DFT results

At the GGA-PBEsol level, GaAl2N3 [I-4m2] shows a volume of 10.8 Å³/atom.
According to GGA-PBEsol, RuAgCu2 [P3m1] has a formation energy of 0.29 eV/atom.
According to GGA-PBEsol, TlSe-type thallium indium sulfide [I4/mcm] has a lowest optical phonon at the zone centre (negative if imaginary) of 12.95 cm⁻¹.
According to GGA-PBE, AgPdSn2 [P-3m1] has a density of states within about 0.2 eV of the Fermi level of 0.379 states/eV per atom and a mean Fermi velocity of 9.429 10⁵ m/s.
At the PBEsol+D3(BJ) level, CaZn2P2 [P-3m1] shows an electron effective mass of 0.32 m_e.
At the PET-OMAD-S (machine-learned potential) level, calcite-type scandium orthoborate [R-3c] shows a shear modulus (Hill average) of 77.30 GPa, a Young's modulus (Hill average) of 200.8 GPa, an elastic constant C11 of 328.5 GPa, an elastic constant C12 of 130.7 GPa, an elastic constant C13 of 110.2 GPa and an elastic constant C33 of 196.8 GPa.
According to GGA-PBEsol, ScInAlN3 [P3m1] has a lowest optical phonon at the zone centre (negative if imaginary) of 131.1 cm⁻¹, a mean electronic relative permittivity of 8.191, a long-wavelength refractive index (mean over directions) of 2.862 and a birefringence (extraordinary less ordinary index) of -0.010.
At the GGA-PBEsol level, Li2MgPb [Fm-3m] shows a lattice constant a of 6.739 Å, a density of 5.325 g/cm³ and a mean distance to the nearest neighbour of 2.918 Å. In experiments on Li2MgPb (Fm-3m), a = 6.822 Å (diffraction).